Simulation summary

formula; space group; case; method; remark; result; lab value
ordered Zn0.4Hg0.6Te; I-4m2; with the lattice vectors of Cd2Hg3Te5; GGA-PBEsol; -; bulk modulus 29 GPa; -
Hg2Zn2STe3; Pmmm; -; GAM; -; formation energy 0.16 eV per atom; -
InGe2Te3; Immm; +3% isotropic strain within the (001) plane; r2SCAN+SOC; -; density of states within about 0.2 eV of the Fermi level 0.389 states/eV per atom; -
intermetallic PtAl5; P-3m1; -; PET-OMat-S (machine-learned potential); -; volume 16.1 Å³ per atom; -
ordered W0.75Mo0.25Si2; Cmmm; -; rev-vdW-DF2; -; density of states within about 0.4 eV of the Fermi level 0.129 states/eV per atom; -
lithium chromium hydride (Li3CrH6); C2/m; -; HSEsol; doubtful; mean electron effective mass 0.97 electron masses; -
intermetallic Pd4Ag5; Immm; -1.5% isotropic strain within the (100) plane; GGA-PBEsol; -; "density of states within about 0.2 eV of the Fermi level 0.436 states/eV per atom; mean in-plane stress, positive in tension -3.742 GPa"; -
intermetallic UPd5Al2; I4/mmm; +0.75% isotropic strain within the (110) plane; GGA-PBEsol; -; "lattice constant a 4.125 Å; lattice constant c 14.79 Å; density 10.88 g/cm³; mean distance to the nearest neighbour 2.654 Å; shortest distance from Pd to its first shell of neighbours 2.574 Å; longest distance from Pd to its first shell of neighbours 3.183 Å"; -
intermetallic BaYPt4; F-43m; -; optPBE-vdW; -; density of states within about 0.2 eV of the Fermi level 0.726 states/eV per atom; -
manganese lead germanide (Mn3PbGe2); P6/mmm; -; LDA; -; "density of states within about 0.2 eV of the Fermi level 0.574 states/eV per atom; spin polarisation near the Fermi level -3.77 %; shear modulus (Hill average) 88.98 GPa; Young's modulus (Hill average) 222.8 GPa; elastic constant C11 274.6 GPa; elastic constant C12 95.51 GPa"; -
CrWO3; R-3c; -; r²SCAN; -; volume 11.3 Å³ per atom; -
AgCNS; C2/c; +3% uniaxial strain along [100], other dimensions held; HSE; -; computed band gap 3.58 eV; AgCNS (C2/c): band gap = 3.4 eV (powder, nanostructure, diffuse reflectance)